Calculations on chalcopyrite CuAlS2 (I-42d) with r²SCAN+rVV10 yield a V/N of 18 Å3/atom. Measurements on CuAlS2 (I-42d) find a volume of 18.38 Å³/atom (diffraction).
With r2SCAN, we obtain for AlPtSi (F-43m, cubic) a V/N of 16 Å3/atom.
Calculations on Be3Zn2Te5 (P2_1, monoclinic) with DD-r²SCANH with spin-orbit coupling yield a computed band gap Eg of 2.8 eV.
With the study of a defect (r²SCAN+rVV10, against HSE06's band edges), we obtain for Sb incorporated on the Te sublattice in Al2GaTe3 (C2/m, monoclinic) an E_form (mid-gap Fermi level, growth conditions favoring the defect) of 0.56 eV.